Computed values

formula & symmetry & system & functional & remark & result & measured \\
\hline
TaAl$_2$B$_6$ & R$\bar{3}$m & - & PET-OMAD-S (machine-learned potential) & - & shear modulus (Hill average) 140.1 GPa; Young's modulus (Hill average) 345.2 GPa; highest zone-centre vibration of the computed cell 967.0 cm⁻¹; Poisson's ratio (Hill average) 0.232; longitudinal speed of sound in a polycrystal 7.966 km/s; transverse speed of sound in a polycrystal 4.705 km/s & - \\
K$_2$Te & Fm$\bar{3}$m & uniaxial strain ε = +1% along [001] & WC & - & computed smallest direct gap 2.356 eV & - \\
CdSnF$_6$ & R$\bar{3}$ & - & PET-OMAD-S (machine-learned potential) & - & volume 15.6 Å³ per atom & volume 15.06 Å³/atom (diffraction) \\
KO$_3$Br & R3m & - & revPBE & doubtful: it relaxed to a cell whose proportions differ from the given one's by over 8% & computed smallest direct gap 3.978 eV & - \\
Al3P2As & I-4m2 & - & PET-MAD-S 1.6 (machine-learned potential) & - & shear modulus (Hill average) 45.01 GPa; Young's modulus (Hill average) 112.5 GPa; elastic constant C11 143.5 GPa; elastic constant C12 25.96 GPa; elastic constant C13 54.85 GPa; elastic constant C33 115.0 GPa & - \\
K & Fm$\bar{3}$m & - & WC & - & density of states within about 0.2 eV of the Fermi level 0.761 states/eV per atom; mean Fermi velocity 8.116 10⁵ m/s & - \\
MgSiO$_3$ & R$\bar{3}$c & - & DFT (PBEsol) & - & mean electron effective mass 0.36 electron masses & - \\
half-Heusler NbRuSb & F$\bar{4}$3m & - & DFT-LDA & - & volume 18.8 Å³ per atom & - \\